* CoNiCu2 in R3m: PET-OMat-S (machine-learned potential) isotropic shear modulus μ (Hill approximation) 68.20 GPa, polycrystalline Young's modulus (Hill) 180.2 GPa, second-order elastic constant C11 290.8 GPa, second-order elastic constant C12 122.8 GPa, second-order elastic constant C13 96.54 GPa, second-order elastic constant C33 298.0 GPa
* Mg2NbPd3 in P4/mmm, (110)-oriented surface, slab thickness = 6.2 Å: HSE06 density of states within about 0.2 eV of the Fermi energy 0.412 states/eV per atom
* Mo2As3P in P1: HSE06 density of states within about 0.4 eV of the Fermi energy 0.137 states/eV per atom
* InGaS3 in Cmc21, ultrathin sheet, number of layers: 1: HSE06+D3(BJ) theoretical electronic band gap 3.18 eV [experimental value: bulk InGaS3 (P61): band gap 2.73 eV (imaging spectroscopic ellipsometry)]
* CaAuIn in Pnma, (100) surface, 14.6 Å film: r2SCAN+D4 work function φ 2.81 eV
* Mn4Rh4Co3IrSi4 in P-43m: r2SCAN density of states within about 0.4 eV of the Fermi energy 0.229 states/eV per atom, spin polarisation in the vicinity of the Fermi level 91.79 %, largest on-site spin moment 3.632 μ_B, enthalpy of mixing ΔH_mix from the F-43m end members MnRhCoSi and MnRhIrSi -3.091 meV/atom
* InGa2N2As in P3m1, Pb_{In} (site 2 of 2), 1 out of 8: optB88-vdW (remark: doubtful: it includes the strain energy of another functional's geometry) substitution energy E_sub 1.70 eV
* RhSbSe4 in C2/m, sheet, 2 layers: r2SCAN EA 4.87 eV